First-principles data

Experiment gives K5Nb(CN)8 (I-4) a volume of 17.67 Å³/atom (diffraction). K5Nb(CN)8 in I-4 was studied in DFT-r2SCAN, where its volume equals 17.5 Å³/atom.

Ga3Sn in I4/mmm was studied in DFT-r2SCAN, where its volume equals 20.7 Å³/atom.

Within DFT-r2SCAN, PdGa6Al in C2/m is found to have a volume of 17.6 Å³/atom.

Within r2SCAN+rVV10, Sc6Bi2Sb3Te in C2/m is found to have a volume of 25.7 Å³/atom.

PrNi2Sb2 in I4/mmm was studied in DFT-r2SCAN, where its volume equals 20.2 Å³/atom.

Within DFT-r2SCAN, MgZr2Cu in P4mm is found to have a volume of 19.9 Å³/atom.

YPt4In4 in P63/mmc was studied in DFT-r2SCAN, where its volume equals 20.1 Å³/atom.

SrYB12 in Fm-3m was studied in DFT-r2SCAN, where its volume equals 10.1 Å³/atom.